Calculated properties

Formula  Space group  System  Theory  V/N [Å^3/atom]  experiment
Cs-I  -  +3% biaxial strain in the (111) plane  DFT-PBEsol  112.0  unstrained Cs (Im-3m): volume = 111.66 Å³/atom (78 K, diffraction)
rhombohedral Al7 Au3 Gd1  R-3c, rhombohedral  -  PBE+U  18.3  volume = 17.76 Å³/atom (diffraction)
hexagonal N4 Nb2 Ta1 Zr1  P-6m2, hexagonal  -1.5% uniaxial strain along [0001]  DFT (r2SCAN)  10.9  -
La3Si2  P4/mbm  -1.6% biaxial strain in the (001) plane  DFT (LDA)  25.7  -
Si2CGe  R3m  -0.8% biaxial strain in the (0001) plane  GFN1-xTB (tight binding)  16.4  -
trigonal Al1 Au1 Se2  P3m1, trigonal  -  MACE-MPA-0 (machine-learned potential)  25.5  -
cubic Ag1 Ge1 Mg2  F-43m, cubic  -  DFT-PBE  19.6  -
monoclinic B3 P2 Sb1  Cc, monoclinic  -  DFT-PBE  13.6  -
monoclinic Al1 B1 N4 Sc2  Pm, monoclinic  -  SevenNet-l3i5 (machine-learned potential)  10.1  -
orthorhombic O3 Sr1 Zr1  Cmcm, orthorhombic  -  SevenNet-l3i5 (machine-learned potential)  14.4  O3 Sr1 Zr1 (Pnma): volume = 13.79 Å³/atom (diffraction)
B20 RuGe  P213, cubic  -1.5% biaxial strain in the (001) plane  PET-OMat-S (machine-learned potential)  14.5  -
half-Heusler LiZnN  -  -  PW91  10.0  volume = 9.67 Å³/atom (diffraction)
trigonal Cd3 S1 Se2  P-3m1, trigonal  -  DFT (LDA)  21.1  -
kyanite (Al2SiO5)  -  at 4.5 GPa  PET-OMAD-S (machine-learned potential)  9.0  Al2SiO5 (P-1) at ambient pressure: volume = 9.19 Å³/atom (diffraction)
orthorhombic ordered Hg0.25Zn0.75Se0.5Te0.5  Pmm2, orthorhombic  +1.5% uniaxial strain along [100]  Stillinger-Weber (force field)  26.9  -
NiCu2Zn  P4/mmm  -0.8% uniaxial strain along [110]  DFT-PBE  12.0  unstrained NiCu2Zn (P4/mmm): volume = 12.01 Å³/atom (diffraction)